Computed values

compound	symmetry	case	experiment	method	remark	theoretical electronic band gap [eV]
monoclinic Ga<sub>2</sub>Al<sub>8</sub>P<sub>4</sub>Sb<sub>5</sub>As	C2	+1% biaxial strain in the (001) plane	-	DFT-r2SCAN	-	1.03
orthorhombic Pb<sub>2</sub>Ga<sub>2</sub>O<sub>5</sub>	Immm	-	-	evGW0@PBEsol	-	3.51
cubic VSn	P2<sub>1</sub>3	-	-	DFT-PBEsol	-	0.00
tetragonal CO<sub>2</sub>	P4<sub>2</sub>/mnm	at 1.5 GPa	-	r²SCAN+D3(BJ)	-	7.31
AgHgF3	Pm-3m	-	-	LDA (VWN)	-	0.00
InAlSe3	Cmc21	-1.5% biaxial strain in the (010) plane	-	r²SCAN+D3(BJ)	-	1.80
cubic NiAgAs	F-43m	-	-	DFT-HSE06	-	0.00
monoclinic Ag<sub>2</sub>AsF<sub>8</sub>	C2/m	on the lattice of Ag2SbF8	-	rev-vdW-DF2	-	0.00
LaRuPb	P4/nmm	on the lattice of LaRuGe	-	DFT-HSE06	-	0.00
monoclinic La<sub>3</sub>Al<sub>15</sub>Zr<sub>5</sub>O<sub>37</sub>	Cc	-	-	HISS	doubtful: the cells may differ in a second way, such as a distortion that only some of them made, so their differences needn't come from the stated change	6.29
RuPtCuAl6	P4mm	-	-	DFT-r2SCAN	-	0.00
HgZn3S2Te2	R3m	-	-	DFT-HSE06	-	0.17
InSb5Te9	P3m1	-	-	HSEsol	-	0.23
SrCoNiP2	C2	-	-	PBEsol+DMFT	-	0.00
triclinic CuAgSb<sub>2</sub>O<sub>4</sub>	P1	-	-	evGW0@PBEsol	-	2.49
triclinic C<sub>3</sub>H<sub>5</sub>N<sub>9</sub>	P-1	-1.5% biaxial strain in the (001) plane	-	HSEsol	-	4.59
orthorhombic TaMo<sub>2</sub>	Cmmm	on the lattice of TaNb2	-	DFT-PBEsol	-	0.00
N	C2/c	at 2 GPa	N2 (Pa-3): optical gap 8.5 eV (film, 6 K, VUV absorption)	DD-r²SCANH	-	13.50
orthorhombic KTlInF<sub>7</sub>	Immm	Imm2 order with 100% unlike pairs	-	DFT-HSE06	-	4.60
trigonal Zn<sub>4</sub>STe<sub>3</sub>	P3m1	-	-	GAM	-	0.53
trigonal La<sub>3</sub>In<sub>2</sub>Ga	P-3m1	+1.6% biaxial strain in the (11-20) plane, other dimensions held	-	HISS+SOC	-	0.00
rhombohedral CoIn<sub>2</sub>TiO<sub>6</sub>	R3	+0.75% biaxial strain in the (0001) plane	-	DFT-PBEsol	-	0.23
monoclinic SiO<sub>2</sub>	C2	-	SiO2 (amorphous, fused silica): band gap 9.0 eV (298 K)	WC	-	6.37
tetragonal MgPb<sub>3</sub>S<sub>2</sub>SeTe	I4mm	+0.8% uniaxial strain along [110]	-	LDA (VWN)	-	0.64